DFT results

Within PBE+U, LiGdGeO4 in Pnma is found to have a heat of formation of -2.86 eV atom⁻¹.

Within PET-MAD-S 1.6+D3(BJ) (machine-learned potential), InGa2As3 in P3m1 (+0.8% biaxial strain in the (10-10) plane) is found to have a lowest optical phonon frequency at Γ (imaginary shown as negative) of 46.22 cm⁻¹.

Tl3ClBr2 in P-6m2 was studied in PBEsol, where its elastic stiffness constant C13 equals 20.61 GPa, its elastic stiffness constant C33 equals 38.16 GPa and its elastic stiffness constant C44 equals 12.99 GPa.

Within PW91, Hf2TiSnO8 (hafnium titanium tin oxide) in Immm (uniaxial [010] strain of +1.5%) is found to have a calculated minimum direct band gap of 1.906 eV.

Within GFN1-xTB (tight binding), Sn3Si2 (tin silicide) in R3m is found to have an average volume per atom of 28.7 Å^3/atom.

InGa3N4 (indium gallium nitride) in Cm (+3% equibiaxial strain in (100)) was studied in PET-OMAD-S+D3(BJ) (machine-learned potential), where its strain energy equals 23.24 meV/atom and its average in-plane stress (σ_xx + σ_yy)/2 (tensile > 0) equals 9.653 GPa.

Within SevenNet-0 (machine-learned potential), Al2GaBNSb3 in Amm2 is found to have an average volume per atom of 21.6 Å^3/atom.

ZrTiS4 in P-3m1 (+3% biaxial strain in the (0001) plane) was studied in LDA, where its lowest optical phonon frequency at Γ (imaginary shown as negative) equals -51.10 cm⁻¹.

calcite-type vanadium(III) borate (-1% equibiaxial strain in (0001)) was studied in MACE-MPA-0 (machine-learned potential), where its average volume per atom equals 9.3 Å^3/atom. As measured, unstrained VBO3 (R-3c) has a volume of 8.64 Å³/atom (diffraction).

Within r2SCAN, VTaO4 (vanadium tantalum oxide) in Cmc2_1 (remark: not the ground state; doubtful: it includes the strain energy of another functional's geometry) is found to have a heat of formation of -2.75 eV atom⁻¹.

Pd4VSi (palladium vanadium silicide) in Pmmn was studied in PBE (remark: not the ground state), where its magnetic moment equals 0.26 μB per atom.

cubic Ba2BiTaO6 (uniaxial [111] strain of +2%) was studied in PBE, where its electron effective mass equals 0.58 m_0.